Simulation summary

r2SCAN meta-GGA predicts that Zn2STe (P3m1) has a calculated Eg^dir of 0.741 eV.
HSE06@PBE gives a two-dimensional structure of lead tin oxide PbSnO₂ a calculated Eg^dir of 3.430 eV.
DFT (PBEsol) predicts that Zn2SiO4 (I-42d) has a calculated Eg^dir of 2.814 eV. In the lab, Zn2SiO4 (willemite, R-3) shows a band gap of 5.4 eV.
DFT (PBE) predicts that orthorhombic indium gallium aluminum arsenide InGaAlAs₃ (No. 44) has a calculated Eg^dir of 0.488 eV.
HSE06@PBE gives tetragonal mercury thiogallate (No. 82) (cell parameters taken from HgGa₂Se₄) a calculated Eg^dir of 2.148 eV. When unstrained HgGa2S4 (thiogallate, I-4) is measured, the smallest direct gap is 2.84 eV (300 K, optical).
r2SCAN0 predicts that ScInBi2O6 (R3) has a calculated Eg^dir of 5.436 eV.
HSE06@PBE predicts that Ruddlesden-Popper Ba2PbO4 (I4/mmm) (at 15 GPa) has a calculated Eg^dir of 3.548 eV.
GW (G0W0@PBE) predicts that orthorhombic boron nitride (No. 42) (under uniaxial strain of +1.2% in the [100] direction) has a calculated Eg^dir of 6.187 eV. Experimentally, BN (hexagonal (h-BN), P63/mmc) has a smallest direct gap of 6.45 eV (film, doped, 300 K, photocurrent excitation spectroscopy).
HSE06@PBE gives orthorhombic lithium tantalum niobium oxide Li₃TaNb₂O₉ (No. 65) a calculated Eg^dir of 3.985 eV.
HSE06@PBE predicts that orthorhombic cesium gold telluride CsAuTe (No. 51) (ε_biax = -3.6% in the (001) plane, all other strains zero) has a calculated Eg^dir of 1.640 eV.
r2SCAN meta-GGA predicts that orthorhombic As1 Cu1 H2 O4 (No. 33) (under uniaxial strain of -0.5% in the [010] direction) has a calculated Eg^dir of 0.473 eV.
PBE0 predicts that a sheet of WMoS4 has a calculated Eg^dir of 2.941 eV.
WC gives cubic aluminum phosphide (under an applied pressure of 3 GPa) a calculated Eg^dir of 3.559 eV. Measurements on AlP (cubic, F-43m) at ambient pressure find a smallest direct gap of 3.6 eV (4.2 K, at Γ point).
PBE0@PBE predicts that rhombohedral rubidium hexafluoroantimonate (No. 148) (ε_biax = +1.2% in the (101̄0) plane) has a calculated Eg^dir of 8.256 eV.
DFT (PBEsol) gives MgZnO2 (Pmn21) (+1.6% biaxial strain in the (001) plane) a calculated Eg^dir of 1.734 eV. Measurements on MgZnO2 (alloy, P63mc) find a band gap of 4.5 eV (film).
r2SCAN meta-GGA predicts that monoclinic aluminum niobate (No. 14) has a calculated Eg^dir of 2.533 eV.
HSE06 hybrid DFT gives monoclinic lead zirconium hafnium oxide Pb₃Zr₂HfO₉ (No. 6) a calculated Eg^dir of 3.956 eV.
DFT (PBE) gives Sn2ZrTiO6 (Amm2) (-0.75% biaxial strain in the (001) plane) a calculated Eg^dir of 2.075 eV.
WC gives monoclinic ruthenium iron selenide RuFeSe₄ (No. 10) a calculated Eg^dir of 0.669 eV.
DFT (PBE) predicts that cubic magnesium sulfide (No. 225) (cell parameters taken from MgSe) has a calculated Eg^dir of 2.519 eV.
HSE06 hybrid DFT predicts that monoclinic Hf1 S1 Se1 (No. 10) (ε_biax = +0.75% in the (100) plane) has a calculated Eg^dir of 1.470 eV.
HSE06@PBE predicts that InTe (R3m) has a calculated Eg^dir of 0.656 eV. In experiments on InTe (tetragonal TlSe-type, I4/mcm), the band gap is 0.4 eV (77 K, scanning tunnelling spectroscopy).
HSE06@PBE gives Al3P2As (Imm2) (-0.75% uniaxial strain along [001]) a calculated Eg^dir of 2.276 eV.
DFT (PBE) predicts that cubic antiperovskite Ca₃NSb has a calculated Eg^dir of 0.269 eV.
DFT-LDA gives trigonal B2 N1 P1 (No. 156) (ε_biax = +2% in the (112̄0) plane) a calculated Eg^dir of 0.662 eV.
HSE06 hybrid DFT gives InAlN2 (P3m1) a calculated Eg^dir of 2.091 eV. Experimentally, Al0.5In0.5N (alloy, wurtzite, P63mc) has an optical gap of 2.56 eV (film, sputtered on sapphire, degenerate n-type 10^20-10^21 cm-3, Burstein-Moss shifted).
HSE06@PBE gives tetragonal barium calcium zirconium oxide BaCaZr₂O₆ (No. 123) (under an applied pressure of 2.5 GPa) a calculated Eg^dir of 5.482 eV.
HSE06@PBE gives hexagonal magnesium selenide (No. 186) (cell parameters taken from MgS) a calculated Eg^dir of 4.188 eV. As measured, unstrained MgSe (zincblende, F-43m) has a band gap of 4.0 eV.
HSE06 hybrid DFT gives Pb2SSe (P4/mmm) a calculated Eg^dir of 0.808 eV. Experiment gives PbS0.5Se0.5 (alloy, Fm-3m) a band gap of 0.33 eV (300 K).
PBE0@PBE predicts that HfPtS4 (P2/m) (-3.6% biaxial strain in the (100) plane, other dimensions held) has a calculated Eg^dir of 2.261 eV.
DFT (PBEsol) gives tetragonal B2 Ga2 In1 P5 (No. 119) (ε_biax = +0.5% in the (001) plane) a calculated Eg^dir of 0.363 eV.
PBE+D3(BJ) predicts that orthorhombic tungsten molybdenum selenide W₃MoSe₈ (No. 25) has a calculated Eg^dir of 1.057 eV.